First-principles data

Ge2NbTi in Cmmm was studied in vdW-DF-C09, where its volume equals 16.3 Å³/atom.

KNaNb2O6 in R3m was studied in SevenNet-0 (machine-learned potential), where its volume equals 13.4 Å³/atom.

Ag3CrO8Ti3 in R-3m was studied in PBE+U, where its volume equals 14.7 Å³/atom.

Within PET-OMAD-S (machine-learned potential), FeSb2Sc6 in P-62m (under biaxial strain of -1% in the (0001) plane) is found to have a volume of 20.9 Å³/atom. In experiments on unstrained FeSb2Sc6 (P-62m), the volume is 21.81 Å³/atom (diffraction).

Within MACE-MPA-0 (machine-learned potential), CrB-type PtTh is found to have a volume of 24.6 Å³/atom.

GeN2Zn in R3m was studied in DFT (PBE), where its volume equals 12.1 Å³/atom. Measurements on GeN2Zn (Pna21) find a volume of 11.40 Å³/atom (diffraction).

Fe2Mn in P-3m1 (under biaxial strain of -3% in the (0001) plane) was studied in DFT (PBEsol), where its volume equals 10.3 Å³/atom.

Cl3Co in P3_212 was studied in r2SCAN+rVV10 (remark: doubtful: the cells may differ in a second way, such as a distortion that only some of them made, so their differences needn't come from the stated change), where its volume equals 20.3 Å³/atom.

Within DFT-LDA, GeBi2Sb2Te7 in P3m1 is found to have a volume of 31.0 Å³/atom.

CN3Nb4 in P-3m1 (under biaxial strain of -0.8% in the (11-20) plane) was studied in DFT (PBEsol), where its volume equals 10.4 Å³/atom.

Within PET-MAD-S 1.6 (machine-learned potential), WNbCN in Pmm2 is found to have a volume of 10.8 Å³/atom.

Hg2S2SeZn in P3m1 was studied in PET-OMat-S (machine-learned potential), where its volume equals 25.8 Å³/atom.

ordered Sc0.5Ga0.5BN2 in Amm2 was studied in AM05, where its volume equals 8.9 Å³/atom.

Within DFT (PBE), Ba2NbO6Ti in P4/mmm is found to have a volume of 13.6 Å³/atom.

Fe7Co in Im-3m was studied in SevenNet-l3i5 (machine-learned potential), where its volume equals 11.7 Å³/atom.

ordered Ge0.5Si0.5O2 in Cmmm (under biaxial strain of +2% in the (001) plane) was studied in DFT-LDA, where its volume equals 8.8 Å³/atom.

Within DFT (PBEsol), Cu2PdSn in P2_1/m is found to have a volume of 14.5 Å³/atom.

Within DFT (PBEsol), 27R-CSi (under biaxial strain of +0.5% in the (0001) plane) is found to have a volume of 10.4 Å³/atom. When unstrained CSi (27-layer polytype, R3m) is measured, the volume is 10.34 Å³/atom (diffraction).

Within DFT (PBE), AuGe2PtZn2 in R-3m is found to have a volume of 18.7 Å³/atom.

Within DFT-LDA, B2 TiRu in Pm-3m is found to have a volume of 13.8 Å³/atom. As measured, it has a volume of 14.42 Å³/atom (diffraction).

2H-Se2W in P6_3/mmc (under biaxial strain of -2% in the (0001) plane) was studied in PBE+D3(BJ), where its volume equals 19.2 Å³/atom. When unstrained Se2W (P63/mmc) is measured, the volume is 20.15 Å³/atom (diffraction).

PdPtSe4 in P2_1/c (+1% [001] uniaxial strain) was studied in rev-vdW-DF2, where its volume equals 22.3 Å³/atom.

Within DFT (PBEsol), ordered CdS0.5Se0.5 in P4/mmm is found to have a volume of 21.1 Å³/atom.

Within DFT (PBEsol), Ag4NiPdSn2 in Pm (under biaxial strain of -1% in the (001) plane) is found to have a volume of 16.5 Å³/atom.

Within SevenNet-l3i5 (machine-learned potential), W3FeB8 in P3m1 is found to have a volume of 9.0 Å³/atom.

Within DFT (PBEsol), O6Pb2SnTi in P4mm (under biaxial strain of +3.6% in the (110) plane) is found to have a volume of 13.7 Å³/atom.

Co2FePd in I4/mmm was studied in DFT (PBEsol), where its volume equals 11.9 Å³/atom.

TiAl2 in P-3m1 was studied in DFT (PBEsol), where its volume equals 16.3 Å³/atom. Experimentally, TiAl2 (Cmmm) has a volume of 16.09 Å³/atom (diffraction).

Within PET-OMat-S (machine-learned potential), Cr2MgO4 in I4_1/amd (under biaxial strain of +2% in the (001) plane) is found to have a volume of 11.1 Å³/atom. In the lab, unstrained Cr2MgO4 (I41/amd) shows a volume of 10.31 Å³/atom (diffraction).

WMoAl10 in P312 (+1% uniaxial strain along [11-20]) was studied in EAM (force field), where its volume equals 17.0 Å³/atom.

Within DFT (PBEsol), Rh is found to have a volume of 13.5 Å³/atom. Experiment gives it a volume of 13.75 Å³/atom (diffraction).

LuTe in F-43m was studied in PBE+D3(BJ), where its volume equals 36.7 Å³/atom. Experiment gives LuTe (Fm-3m) a volume of 26.48 Å³/atom (diffraction).